Simulation summary

Zr2CoNi (P21/m), +0.5% biaxial strain in the (001) plane | EAM (force field) (remark: doubtful: it relaxed to a cell whose proportions differ from the given one's by over 8%) | volume 16.1 Å³ per atom
NbW2S4Te2 (Cm) | LDA | volume 19.7 Å³ per atom
Pt5Au (P4/mmm), at 5 GPa | LDA | volume 14.9 Å³ per atom
zinc hexafluorostannate (R-3) | HSE | volume 14.6 Å³ per atom [measured: volume = 13.55 Å³/atom (diffraction)]
Ga4Se3S (Cm) | rVV10 | volume 24.8 Å³ per atom
ZrHf2O (Cmmm) | GGA-PBEsol | volume 16.9 Å³ per atom
Ga5PAs4 (I-4) | GGA-PBEsol | volume 22.1 Å³ per atom
niobium arsenide (I41md), biaxially strained by +2.4% in the (100) plane | BLYP | volume 19.4 Å³ per atom [measured: unstrained NbAs (I41md): volume = 17.39 Å³/atom (diffraction)]
intermetallic VPd2Au (P4/mmm) | HISS+SOC | volume 15.1 Å³ per atom
In2Te (C2/m) | LDA (remark: doubtful) | volume 28.4 Å³ per atom
MgZnCd2S2Se2 (Pm) | PBEsol+U | volume 24.2 Å³ per atom
zirconium titanium vanadium nitride Zr2TiVN4 (P3m1) | LDA | volume 10.1 Å³ per atom